Computed values

Ru2Co8Ni (C2/m) was studied in GGA-PBEsol, where its average volume per atom equals 10.9 Å^3/atom. Within r2SCAN+rVV10, CdGeSe (P3m1) (remark: doubtful: two programs disagree under rev-vdW-DF2) is found to have a c lattice constant of 5.310 angstrom. Within GGA-PBEsol, Li₂Ta₂Se₃S (P3m1) is found to have a volumetric mass density of 7.844 g cm⁻³, an average distance from each atom to its closest neighbor of 2.566 angstrom, a lattice parameter along the a axis of 3.425 angstrom, a c lattice constant of 13.44 angstrom and an average nearest-neighbor distance at the 6-coordinate Ta site of 2.568 angstrom. Within GGA-PBEsol, MnFeCo₄Ga₂ (R3m) (R3m site ordering, fraction of unlike pairs = 75%) is found to have a net magnetic moment μ of 1.13 μB per atom. Within r²SCAN, V₄Fe₂NiPtSn₄ (I4̄) is found to have an elastic stiffness constant C13 of 111.3 GPa, an elastic stiffness constant C33 of 260.3 GPa, an elastic stiffness constant C44 of 46.10 GPa, a Poisson's ratio (Voigt–Reuss–Hill average) of 0.353, a longitudinal acoustic velocity (polycrystalline average) of 5.175 km s⁻¹ and a transverse wave speed c_T in a polycrystalline solid of 2.466 km s⁻¹. Within OFR2, MgAg₂SiOSe₃ (Cm) is found to have a calculated smallest direct gap of 0.511 eV. Within r²SCAN, KCO₂H (Cmcm) is found to have a calculated smallest direct gap of 4.739 eV. Within GGA-PBEsol, aluminium nitride (Fm3̄m) (uniaxial strain ∥ [110]: -2%) is found to have an average volume per atom of 8.2 Å^3/atom. As measured, unstrained AlN (P63mc) has a volume of 10.43 Å³/atom (diffraction). Mg₃Zn₃Se₄Te₂ (P3m1) was studied in r²SCAN, where its E_f equals -1.04 eV atom⁻¹. NiAs-type baria was studied in r2SCAN+D4, where its CBM effective mass equals 0.55 m0. In the lab, BaO (phase not stated) shows an electron mass of 0.86 m_e (500 to 700 K, polaron, Hall mobility). SbSe2 (P-3m1) was studied in rev-vdW-DF2, where its E_f equals -0.16 eV atom⁻¹. Within SevenNet-l3i5 (machine-learned potential), PtCu₃Al₃ (R3m) is found to have a bulk modulus B_0 of 134 GPa.